Computed values

Task: estimate the DFT (r2SCAN) result for CoPt2NiSi2 (R3m) (biaxial ε_∥ = -0.75%, (0001) plane).
Answer: lattice constant a 3.778 angstrom, cell parameter along the c axis 19.79 angstrom, volumetric mass density 11.48 g/cm^3, average nearest-neighbor distance 2.286 angstrom, shortest Ni nearest-neighbour distance 2.249 angstrom and maximum first-shell bond length around nickel 2.295 angstrom

Task: estimate the DFT-PBEsol result for Pt5PdGe2Si (Amm2).
Answer: lattice constant a 3.561 angstrom, lattice constant b 11.39 angstrom, cell parameter along the c axis 6.576 angstrom, volumetric mass density 15.62 g/cm^3 and average nearest-neighbor distance 2.485 angstrom

Task: estimate the DFT (r2SCAN) result for Y2Ru2Zn (Immm).
Answer: lattice constant a 4.304 angstrom, lattice constant b 5.523 angstrom, cell parameter along the c axis 8.356 angstrom, volumetric mass density 7.446 g/cm^3, average nearest-neighbor distance 2.678 angstrom and shortest Zn nearest-neighbour distance 2.636 angstrom

Q: What does DFT (r2SCAN) give for LiScAlBiO6 (R3)?
A: The lattice constant a is 5.239 angstrom, the cell parameter along the c axis is 13.84 angstrom, the volumetric mass density is 5.815 g/cm^3, the average nearest-neighbor distance is 1.971 angstrom, the shortest Al nearest-neighbour distance is 1.913 angstrom and the maximum first-shell bond length around aluminum is 1.963 angstrom.

Q: What does DFT (r2SCAN) give for BaMgCu2P2 (P-3m1) (biaxial ε_∥ = -1%, (11-20) plane)?
A: The lattice constant a is 4.040 angstrom, the cell parameter along the c axis is 7.772 angstrom, the volumetric mass density is 5.259 g/cm^3, the average nearest-neighbor distance is 2.551 angstrom, the shortest Cu nearest-neighbour distance is 2.345 angstrom and the maximum first-shell bond length around copper is 2.364 angstrom.

Q: What does DFT (r2SCAN) give for Sn5GeSi3C (Cm)?
A: The lattice constant a is 21.48 angstrom, the lattice constant b is 4.124 angstrom, the cell parameter along the c axis is 5.841 angstrom, the volumetric mass density is 5.082 g/cm^3, the average nearest-neighbor distance is 2.399 angstrom and the conventional unit-cell parameter β is 105.6 degrees.

Q: What does DFT (r2SCAN) give for Cs3PS3 (R3m) (-0.75% uniaxial strain along [1-100])?
A: The lattice constant a is 10.84 angstrom, the cell parameter along the c axis is 7.031 angstrom, the volumetric mass density is 3.644 g/cm^3, the average nearest-neighbor distance is 2.695 angstrom, the shortest Cs nearest-neighbour distance is 3.459 angstrom and the maximum first-shell bond length around cesium is 4.389 angstrom.

Experiment gives BaMoO4 (I41/a) a = 5.57, c = 12.79 Å (H0_4 type) and a density of 4.975 g/cm³ (scheelite).
Task: estimate the DFT (r2SCAN) result for tetragonal barium molybdate.
Answer: lattice constant a 5.620 angstrom, cell parameter along the c axis 12.73 angstrom, volumetric mass density 4.913 g/cm^3, average nearest-neighbor distance 1.937 angstrom and shortest interatomic distance involving Mo 1.776 angstrom

Task: estimate the DFT (r2SCAN) result for Sr2Sb2O2S3 (C2/m) (biaxial ε_∥ = -1.2%, (001) plane).
Answer: lattice constant a 12.85 angstrom, lattice constant b 3.858 angstrom, cell parameter along the c axis 9.469 angstrom, volumetric mass density 4.665 g/cm^3, average nearest-neighbor distance 2.318 angstrom and shortest S nearest-neighbour distance 2.692 angstrom

Q: What does DFT (r2SCAN) give for BaIrNiCu (R3m)?
A: The lattice constant a is 4.237 angstrom, the cell parameter along the c axis is 16.20 angstrom, the volumetric mass density is 8.940 g/cm^3 and the average nearest-neighbor distance is 2.582 angstrom.

Q: What does DFT (r2SCAN) give for YScIn2N4 (P2/m) (biaxial ε_∥ = -1.2%, (001) plane)?
A: The lattice constant a is 5.580 angstrom, the lattice constant b is 3.306 angstrom, the cell parameter along the c axis is 5.813 angstrom, the volumetric mass density is 6.894 g/cm^3, the average nearest-neighbor distance is 2.307 angstrom and the shortest N nearest-neighbour distance is 2.283 angstrom.

Task: estimate the hybrid DFT (HSE06) result for CsNa2Bi (Pmmn).
Answer: lattice constant a 5.512 angstrom, lattice constant b 7.661 angstrom, cell parameter along the c axis 7.837 angstrom, volumetric mass density 3.892 g/cm^3, average nearest-neighbor distance 3.449 angstrom and shortest Na nearest-neighbour distance 3.232 angstrom

Task: estimate the hybrid DFT (HSE06) result for MgIn2Se4 (magnesium indium selenide) (I-42m) (biaxial ε_∥ = -0.8%, (110) plane).
Answer: lattice constant a 5.807 angstrom, cell parameter along the c axis 11.85 angstrom, volumetric mass density 4.738 g/cm^3, average nearest-neighbor distance 2.586 angstrom, shortest Mg nearest-neighbour distance 2.581 angstrom and maximum first-shell bond length around magnesium 2.583 angstrom

Q: What does DFT (r2SCAN) give for SnSi4Ge2C (Cm)?
A: The lattice constant a is 12.45 angstrom, the lattice constant b is 3.738 angstrom, the cell parameter along the c axis is 6.697 angstrom, the volumetric mass density is 4.199 g/cm^3, the average nearest-neighbor distance is 2.189 angstrom and the conventional unit-cell parameter β is 99.81 degrees.

In experiments on BiB3O6 (C2), a = 7.116, b = 4.993, c = 6.508 Å (monoclinic, crystal structure from earlier work, on the paper's own axes).
Q: What does DFT (r2SCAN) give for α-bismuth triborate (remark: doubtful: two programs disagree under PBEsol)?
A: The lattice constant a is 7.130 angstrom and the lattice constant b is 5.031 angstrom.

Experimentally, unstrained BN (wurtzite (B4), P63mc) has a = 2.55, c = 4.215 Å (X-ray powder diffraction). Experimentally, unstrained BN (wurtzite, P63mc) has a density of 3.49 g/cm³ (calculated from X-ray data).
Task: estimate the DFT (r2SCAN) result for w-boron nitride (P6_3mc) (ε_[1-100] = -2.4%, uniaxial).
Answer: lattice constant a 2.503 angstrom, cell parameter along the c axis 4.216 angstrom, volumetric mass density 3.553 g/cm^3, average nearest-neighbor distance 1.535 angstrom, shortest B nearest-neighbour distance 1.535 angstrom and maximum first-shell bond length around boron 1.578 angstrom

Q: What does hybrid DFT (HSE06) give for CaMnCr4Se8 (F-43m) (ε_[111] = +0.5%, uniaxial)?
A: The lattice constant a is 10.90 angstrom, the volumetric mass density is 4.796 g/cm^3, the average nearest-neighbor distance is 2.565 angstrom, the shortest Ca nearest-neighbour distance is 2.707 angstrom, the maximum first-shell bond length around calcium is 2.708 angstrom and the average lateral strain is -0.162 %.

Q: What does DFT (r2SCAN) give for Sr2Ni2Si5Ge (Amm2) (at 6 GPa)?
A: The lattice constant a is 5.807 angstrom, the lattice constant b is 5.818 angstrom, the cell parameter along the c axis is 9.699 angstrom, the volumetric mass density is 5.125 g/cm^3, the average nearest-neighbor distance is 2.445 angstrom and the shortest Si nearest-neighbour distance is 2.277 angstrom.

Q: What does DFT (r2SCAN) give for MgIn2SnO6 (R3) (ε_[1-100] = +0.5%, uniaxial)?
A: The lattice constant a is 5.400 angstrom, the cell parameter along the c axis is 14.28 angstrom, the volumetric mass density is 6.497 g/cm^3, the average nearest-neighbor distance is 2.066 angstrom, the shortest O nearest-neighbour distance is 2.042 angstrom and the maximum first-shell bond length around oxygen is 2.279 angstrom.

Task: estimate the DFT (r2SCAN) result for Ta2Nb4CN2 (C2).
Answer: lattice constant a 5.335 angstrom, lattice constant b 9.244 angstrom, cell parameter along the c axis 4.947 angstrom, volumetric mass density 10.53 g/cm^3, average nearest-neighbor distance 2.163 angstrom and conventional unit-cell parameter β 90.26 degrees

Task: estimate the DFT (r2SCAN) result for TiFe5 (Cmmm) (remark: doubtful).
Answer: lattice constant a 4.099 angstrom, lattice constant b 8.826 angstrom, cell parameter along the c axis 4.036 angstrom, volumetric mass density 7.439 g/cm^3, average nearest-neighbor distance 2.476 angstrom and mean Ti–neighbor distance (8 nearest neighbors) 2.532 angstrom

Q: What does DFT (r2SCAN) give for TiAlTa2C4 (P2/m)?
A: The lattice constant a is 5.361 angstrom, the lattice constant b is 3.105 angstrom, the cell parameter along the c axis is 5.382 angstrom, the volumetric mass density is 9.556 g/cm^3, the average nearest-neighbor distance is 2.183 angstrom and the conventional unit-cell parameter β is 109.9 degrees.

Experimentally, GaP (F-43m) at ambient pressure has a density of 4.1297 g/cm³ (single crystal, 300 K). Experimentally, GaP (P63mc) has a = 3.839, c = 6.34 Å (nanostructure, powder X-ray diffraction).
Q: What does DFT (r2SCAN) give for wurtzite gallium phosphide (P6_3mc) (external pressure of 1 GPa)?
A: The lattice constant a is 3.828 angstrom, the cell parameter along the c axis is 6.314 angstrom, the volumetric mass density is 4.174 g/cm^3, the average nearest-neighbor distance is 2.349 angstrom, the shortest Ga nearest-neighbour distance is 2.349 angstrom and the maximum first-shell bond length around gallium is 2.360 angstrom.

Q: What does DFT (r2SCAN) give for HfSi2GeO8 (Cmm2) (at 1.5 GPa)?
A: The lattice constant a is 6.100 angstrom, the lattice constant b is 6.311 angstrom, the cell parameter along the c axis is 5.777 angstrom, the volumetric mass density is 6.500 g/cm^3, the average nearest-neighbor distance is 1.814 angstrom and the shortest Si nearest-neighbour distance is 1.758 angstrom.